DFT results

[r2SCAN] rhombohedral Bi: volume = 37 Å³/atom [measured: volume 34.99 Å³/atom (4 K, diffraction)]
[PBEsol] CdBaF₄ [R3̄m]: lowest optical phonon at the zone centre (negative if imaginary) = 54.82 cm⁻¹
[PBE] NiPtGeSi [Pm]: density of states within about 0.2 eV of the Fermi level = 0.326 states/eV per atom
[PBE] RuMo₂N₃ [Cmc2₁]: calculated band gap = 0.0 eV
[rev-vdW-DF2] WMoO6 [P21/m], +2% biaxial strain in the (001) plane: lattice constant a = 3.917 Å, lattice constant b = 3.813 Å, lattice constant c = 13.80 Å, density = 6.058 g/cm³, mean distance to the nearest neighbour = 1.792 Å, shortest distance from O to its first shell of neighbours = 1.685 Å
[PBEsol] Ni₂MgO₃ [P3̄m1]: formation energy = -1.3 eV/atom
[PBE] In₅P₂Sb₃ [I4̄m2]: volume = 32 Å³/atom
[HSE06] Sn5Si7 [P3m1] (remark: doubtful: the k-points may have missed a band edge, or a crossing of bands): calculated smallest direct gap = 0.342 eV